crystal	space group	system	method	remark	result	lab value
Al8 Ni1 Zr2	P4/mmm	-	r²SCAN+SOC	-	density of electronic states g(E) within roughly 0.4 eV on either side of the Fermi level 0.357 states/eV per atom	-
B1 W2	I4/mcm	+0.75% biaxial strain in the (110) plane	DFT (r2SCAN)	-	relative change in the (110) interplanar spacing -0.580 %	-
F3 Rb1 Ta1	Pm-3m	-0.75% biaxial strain in the (001) plane	r²SCAN+SOC	-	mean atomic volume 16.0 Å3/atom	-
H6 Ir1 K1 Na1 Rb1	F-43m	-	PET-OMat-S+D3(BJ) (machine-learned potential)	without LO-TO splitting	maximum zone-center phonon frequency (no LO-TO splitting) 2196 cm⁻¹	-
Co1 Pd1 Ti4	Cmmm	-	DFT (r2SCAN)	-	softest optical mode frequency at q = 0 (negative if unstable) 128.2 cm⁻¹	-
As4 Be1 Ge1 Mn1 Si1	I-4	-	HISS	-	maximum local spin moment 4.452 μ_B	-
La4Ga2Si3Ge3	C2	-	vdW-DF2	-	ΔEf -0.53 eV per atom	-
Ca1 Ga1 Hf1	P4/nmm	-	DFT (PBEsol)	-	ΔEf -0.26 eV per atom	-
Cd1 Hg1 Se1 Te1	Pm	+1.6% uniaxial strain along [001]	Stillinger-Weber (force field)	-	softest optical mode frequency at q = 0 (negative if unstable) 46.80 cm⁻¹	-
HP-clinoenstatite MgSiO3	-	-2.25% biaxial strain in the (001) plane, other dimensions held	DFT (PBEsol)	without LO-TO splitting	maximum zone-center phonon frequency (no LO-TO splitting) 1078 cm⁻¹	unstrained MgSiO3 (R-3): highest zone-centre phonon = 802 cm⁻¹ (powder, 293 K, Raman spectroscopy)
Mo6 Ni1 Ru1	Pm-3	-	MACE-MPA-0 (machine-learned potential)	without LO-TO splitting	maximum zone-center phonon frequency (no LO-TO splitting) 181 cm⁻¹	-
Ni7Au	Fm-3m	-	DFT (r2SCAN)	-	net magnetization 0.66 Bohr magnetons per atom	-
Li2PbF6	P-31m	-	DFT-LDA	-	bulk modulus 72 GPa	-
Cs3 Li1 Mo1 O8 W1	P3m1	-	DFT (PBEsol)	-	ΔEf -2.17 eV per atom	-
Ag1 Sc1 Zn2	F-43m	-	DFT (PBEsol)	-	softest optical mode frequency at q = 0 (negative if unstable) 120.5 cm⁻¹; electron-phonon coupling constant λ 0.451; mean free path le of conduction electrons at 300 K 6.057 nm	-
Hg1 Mg1 Se4 Zn2	P-4m2	-4.5% biaxial strain in the (001) plane, other dimensions held	hybrid DFT (HSE06)	without LO-TO splitting	maximum zone-center phonon frequency (no LO-TO splitting) 362 cm⁻¹	-
Sr2Sb2O2S3	C2/m	-	DFT (PBEsol)	-	harmonic mean of the directional hole effective masses 0.528 m0; modulus of rigidity (Hill average) 26.41 GPa; E_Hill 67.20 GPa; polycrystalline Poisson's ratio ν (Hill average) 0.272; longitudinal wave velocity of the polycrystalline aggregate 4.219 km/s	-
Al5 As2 N2 P1	R3m	-	DFT (PBEsol)	without LO-TO splitting	maximum zone-center phonon frequency (no LO-TO splitting) 682 cm⁻¹	-
In1 O4 Ta1	C2/m	-	r²SCAN+D3(BJ)	-	low-frequency dielectric constant 14.2	-
Au2AgAl	R-3m	-	DFT (PBEsol)	-	density of electronic states g(E) within roughly 0.2 eV on either side of the Fermi level 0.237 states/eV per atom; avg. Fermi velocity vF 8.773 10⁵ m/s; modulus of rigidity (Hill average) 24.30 GPa; E_Hill 68.52 GPa; C11 136.3 GPa; C12 106.5 GPa	-
Al1 Ca2 Ga3 La2 Si4	Cm	-	r²SCAN+SOC	-	density of electronic states g(E) within roughly 0.4 eV on either side of the Fermi level 0.387 states/eV per atom	-
TaTiW	Imma	-	DFT (r2SCAN)	-	electrical resistivity at 300 K 52.1 μΩ-cm	-
Cu2 Ge1 Hg1 S2 Te2	C2	-	MACE-MPA-0 (machine-learned potential)	without LO-TO splitting	maximum zone-center phonon frequency (no LO-TO splitting) 279 cm⁻¹	-
Cu1 Ti3 Zn2	P4/mmm	-	r²SCAN+rVV10	-	density of electronic states g(E) within roughly 0.2 eV on either side of the Fermi level 0.635 states/eV per atom; spin polarization near EF 5.98 %; maximum local spin moment 0.791 μ_B	-
Ag1 In1 Pd1 Pt1	Pmmm	-	DFT (PBEsol)	without LO-TO splitting	maximum zone-center phonon frequency (no LO-TO splitting) 193 cm⁻¹	-
Cs2 F6 Ti1	P-3m1	on the lattice of Cs2HfF6	DFT (r2SCAN)	-	softest optical mode frequency at q = 0 (negative if unstable) 47.75 cm⁻¹; average high-frequency dielectric constant 2.279; n∞ (orientational average) 1.510	-
F4 Ga1 Tl1	P4/mmm	-	DFT (PBEsol)	-	ΔEf -2.32 eV per atom	-
Ga1 In1 S3	Cmc21	+1.5% biaxial strain in the (010) plane, other dimensions held	r²SCAN+D3(BJ)	-	average nearest-neighbor distance ⟨dNN⟩ 2.341 Å; shortest Ga–neighbor distance in the first coordination shell 2.245 Å; distance from Ga to its farthest first-shell neighbor 2.328 Å	-
B1 Mg3 N3	P4/mmm	-	r²SCAN0	-	theoretical band-gap energy 2.31 eV	-
Cd2 Se1 Te1	P-4m2	-	PBEsol on HSE06 bands + spin-orbit coupling	-	directionally averaged electron mobility at 300 K 964.6 cm²/(V s); μn (⊥ c, T = 300 K) 954.5 cm²/(V s); μn (∥ c, T = 300 K) 984.8 cm²/(V s); electron mobility μe in the loading direction at T = 300 K 984.8 cm²/(V s); average electron mobility perpendicular to the stress at 300 K 954.5 cm²/(V s); orientation-averaged mobility of holes at 300 K 80.81 cm²/(V s)	-
Cd4 S1 Te3	I-42m	-	r²SCAN+D4+SOC	-	mean atomic volume 32.1 Å3/atom	-
Al2 In3 N1 Sb4	R3m	-	MS0	doubtful: it includes the strain energy of another functional's geometry	ΔEf -0.02 eV per atom	-